{"compound": "Zn4SeS3", "space_group": "P-43m", "method": "an optimally tuned hybrid with spin-orbit coupling", "computed band gap [eV]": 3.45}
{"compound": "Sm2Zr3O9", "space_group": "P-1, triclinic", "method": "r2SCAN", "remark": "4f moments left out", "magnetic moment [μB/atom]": 0.00}
{"compound": "Ba2Sn3O8", "space_group": "R-3m", "method": "HSE06", "computed least direct gap [eV]": 4.15}
{"compound": "LiCo4GaO8", "space_group": "R-3m, rhombohedral", "method": "r2SCAN+U", "volume [Å³/atom]": 9.1}
{"compound": "Sc4ZrP5", "space_group": "P63/mmc", "method": "PBEsol", "bulk modulus [GPa]": 112}
{"compound": "ruarsite (RuAsS)", "space_group": "P21/c", "method": "HSE06", "volume [Å³/atom]": 15.9}
{"compound": "LaTbSbS", "space_group": "R3m, rhombohedral", "method": "rev-vdW-DF2", "volume [Å³/atom]": 27.2}
{"compound": "Pb2P3O10", "space_group": "Cm, monoclinic", "method": "r2SCAN+rVV10", "spin polarisation of the current, negative for the minority spin [%]": 0.00, "root-mean-square Fermi velocity [10⁵ m/s]": 1.85, "lowest plasma frequency of any direction [eV]": 1.02, "resistivity times mean free path [10⁻¹⁶ Ω m²]": 43.6, "resistivity times mean free path, along the best axis [10⁻¹⁶ Ω m²]": 25.7, "resistivity times mean free path, along the worst axis [10⁻¹⁶ Ω m²]": 84.1}
{"compound": "Cs2In2TeS3", "space_group": "C2/c", "method": "r2SCAN+rVV10", "volume [Å³/atom]": 34.1}
{"compound": "Y6Bi5Te7", "space_group": "C222", "method": "r2SCAN+rVV10, from the Fermi surface", "mean plasma frequency [eV]": 4.39}
{"compound": "NbOI3", "space_group": "Cm, monoclinic", "method": "r2SCAN+rVV10", "volume [Å³/atom]": 34.5}
{"compound": "PbBi2S4", "space_group": "R-3m, rhombohedral", "method": "r2SCAN+rVV10", "volume [Å³/atom]": 26.1, "measured": "PbBi2S4 (Pnma): volume 24.86 Å³/atom (diffraction)"}
{"compound": "Lu2WO6", "space_group": "P2/c, monoclinic", "system": "temperature: 300", "method": "Boltzmann equation in r2SCAN", "mean lattice thermal conductivity in r2SCAN at 300 K [W/(m K)]": 5.24, "lattice thermal conductivity in its worst direction at 300 K by the Boltzmann equation in r2SCAN [W/(m K)]": 4.45, "ratio of the best direction's lattice thermal conductivity to the worst's at 300 K by the Boltzmann equation in r2SCAN": 1.29, "mean width of the phonons, as a share of their frequency, in r2SCAN at 300 K [%]": 1.9, "share of the lattice thermal conductivity that is tunnelling between modes at 300 K by the Boltzmann equation in r2SCAN [%]": 9.19}
{"compound": "InPb4Bi(102) surface", "space_group": "Amm2, orthorhombic", "method": "r2SCAN", "surface energy [J/m2]": 0.29}
{"compound": "PdAu2Si2Se6", "space_group": "Pbam, orthorhombic", "method": "HSE06", "computed least direct gap [eV]": 2.38}
{"compound": "AlTiN2", "space_group": "R-3m, rhombohedral", "method": "r2SCAN", "volume [Å³/atom]": 8.9}
{"compound": "NaY2Hf4C2N5", "space_group": "R-3m, rhombohedral", "method": "PBEsol", "magnetic moment [μB/atom]": 0.00}
{"compound": "Li2TaNbO4", "space_group": "Pmma, orthorhombic", "method": "a fit to the RPA's screening (on r2SCAN's bands)", "inverse range of the screening [Å⁻¹]": 1.41}
{"compound": "Li3Mn4CoNi4Ge4", "space_group": "P-43m, cubic", "method": "r2SCAN", "magnetic moment [μB/atom]": 1.12}
{"compound": "AgAu3I4", "space_group": "C2, monoclinic", "method": "HSEsol", "magnetic moment [μB/atom]": 0.00}
{"compound": "ottemannite Sn2S3", "method": "r2SCAN+rVV10", "bulk modulus [GPa]": 30}
{"compound": "ZnSi2PN5", "space_group": "Cm", "method": "r2SCAN", "shear modulus [GPa]": 101, "Young's modulus [GPa]": 256}
{"compound": "LiBO2", "space_group": "C2/m, monoclinic", "method": "r2SCAN", "volume [Å³/atom]": 9.7, "measured": "LiBO2 (P21/c): volume 9.26 Å³/atom (diffraction)"}
{"compound": "Na7Ca2Pd(111) surface", "space_group": "Cmcm, orthorhombic", "method": "r2SCAN", "work function [eV]": 2.89}